DFT results

Q: What does DFT (r2SCAN) give for MgCd2Sn2Te5 [I-4m2]?
A: The volume is 39 Å³ per atom.

Task: estimate the MS-B86bl result for BaPbZr2O6 [No. 44].
Answer: volume 15 Å³ per atom

Q: What does MS2 give for AgPt [P4/mmm] (1 + 1 superlattice)?
A: The volume is 16 Å³ per atom.

Task: estimate the PET-OMat-S (machine-learned potential) result for Pb5Se4Te [No. 160].
Answer: volume 35 Å³ per atom

Task: estimate the rev-vdW-DF2 result for BaZnSnSi2 [No. 119].
Answer: volume 24 Å³ per atom

Q: What does DFT (r2SCAN) give for NaIrS2 [No. 164]?
A: The volume is 18 Å³ per atom.

Q: What does PET-OMAD-S (machine-learned potential) give for ZrTaGa [No. 74]?
A: The volume is 18 Å³ per atom.

Q: What does DFT-PBEsol give for LuNbAl4 [No. 216]?
A: The volume is 17 Å³ per atom.

Q: What does hybrid DFT (HSE06) give for Sc2InBN4 [No. 6]?
A: The volume is 12 Å³ per atom.

Task: estimate the DFT (r2SCAN) result for Ta2V2WCr [P4mm].
Answer: volume 15 Å³ per atom

In experiments on SiC (R3m), the volume is 10.33 Å³/atom (diffraction).
Q: What does DFT (r2SCAN) give for rock-salt carborundum?
A: The volume is 8 Å³ per atom.

Q: What does DFT-PBEsol give for Pb2CdSnTe4 [No. 160]?
A: The volume is 31 Å³ per atom.

Q: What does DFT (r2SCAN) give for InAlTe2 [Cm]?
A: The volume is 33 Å³ per atom.

Q: What does PET-OMat-S (machine-learned potential) give for RbLiCl2 [No. 129]?
A: The volume is 27 Å³ per atom.

Task: estimate the r2SCAN+SOC result for BaCaCdAg [No. 38].
Answer: volume 34 Å³ per atom

As measured, unstrained InN (P63mc) has a volume of 15.39 Å³/atom (diffraction).
Q: What does GFN1-xTB (tight binding) give for cubic indium(III) nitride (-1.5% biaxial strain in the (110) plane)?
A: The volume is 17 Å³ per atom.

Task: estimate the DFT-PBEsol result for Sc2NbGaC [No. 123].
Answer: volume 16 Å³ per atom

Task: estimate the HISS result for LaCu2Ga3 [No. 191].
Answer: volume 17 Å³ per atom

Q: What does WC give for SrZn2F6 [No. 162]?
A: The volume is 14 Å³ per atom.

When SrZrSi2O7 (P21/c) is measured, the volume is 13.28 Å³/atom (295 K, diffraction).
Q: What does SevenNet-l3i5+D3(BJ) (machine-learned potential) give for SrZrSi2O7 [No. 63]?
A: The volume is 13 Å³ per atom.

Task: estimate the DFT (r2SCAN) result for PdGa2 [No. 140].
Answer: volume 16 Å³ per atom

Task: estimate the DFT (r2SCAN) result for NaLiZrSe3 [C2/m].
Answer: volume 22 Å³ per atom

Q: What does PET-OMAD-S (machine-learned potential) give for Pd2CuSn4 [No. 166]?
A: The volume is 20 Å³ per atom.

Q: What does MS-PBEl give for L12 FePd3 [Pm-3m]?
A: The volume is 14 Å³ per atom.